DFT results

Calculations on the Ag-Sn compound Ag$_2$Sn (space group C2/c) with hybrid DFT (HSE06) (remark: doubtful: it includes the strain energy of another functional's geometry) yield a heat of formation of 0.03 eV atom⁻¹.
With PET-OMat-S (machine-learned potential), we obtain for zinc-blende GaN (space group F-43m) (at 12 GPa) an average lattice thermal conductivity at 300 K of 277.7 W m-1 K-1 and a lattice thermal conductivity (κ$_{xx}$ + κ$_{yy}$ + κ$_{zz}$)/3 at 300 K with one isotope per element of 378.2 W m-1 K-1. Experiment gives GaN (P63mc) at ambient pressure a thermal conductivity of 210 W/(m K) (300 K).
With DFT (LDA), we obtain for rock-salt CZr (-3% biaxial strain in the (110) plane) a density of states within about 0.2 eV of the Fermi energy of 0.144 states/eV per atom, a strain energy of 40.13 meV atom⁻¹ and a mean biaxial stress (tension positive) of -17.84 GPa.
Calculations on AlCd$_2$NaSSe$_3$ (space group Cm) with DFT-PBEsol yield a low-frequency dielectric constant of 9.1.
Calculations on WAg5 (space group R32) with DFT-PBEsol (remark: doubtful: the cells may be in different spin or electronic states, so their differences needn't come from the stated change) yield a c-axis resistivity–mean free path product of 9.569 10⁻¹⁶ Ω m².
With DFT-PBEsol, we obtain for As$_2$SiTi$_3$Zr$_3$ (space group P$\bar{6}$2m) a lowest optical-branch frequency at the BZ center (negative for an imaginary mode) of 145.1 1/cm.
Calculations on CsSnCl$_3$ (cesium tin chloride) (space group I4/mcm) with DFT (r2SCAN) yield a hole eff. mass (directional harmonic avg.) of 0.127 m₀.
With PET-OMAD-S (machine-learned potential), we obtain for the Ru-Pt-Al compound RuPt$_2$Al$_4$ (space group R$\bar{3}$m) (+2% uniaxial strain along [0001]) a strain energy of 4.111 meV atom⁻¹ and a σ (uniaxial, tension positive) of 4.270 GPa.
Calculations on Be$_2$Pb$_2$SSe$_3$ (space group P3m1) with DFT-PBEsol yield a lowest optical-branch frequency at the BZ center (negative for an imaginary mode) of -26.30 1/cm.
Calculations on the Nb-V-Rh compound Nb$_2$VRh (space group P4/mmm) with DFT-PBEsol (remark: without LO-TO splitting) yield an ω$_{max}$(Γ) of 272 1/cm.
With B3LYP, we obtain for MnGa2Se4 (space group I-4) (-2.4% biaxial strain in the (001) plane) a maximum local spin moment of 4.497 Bohr magnetons, a strain energy of 4.591 meV atom⁻¹ and a mean biaxial stress (tension positive) of -1.171 GPa. When unstrained MnGa2Se4 (I-4) is measured, the ordered moment is 4.8 μB (for Mn, neutron powder diffraction at 4.2 and 3 K).
With PET-OMAD-S+D3(BJ) (machine-learned potential), we obtain for AlBrI2 (space group P-1) a volume per atom of 34.1 Å³/atom.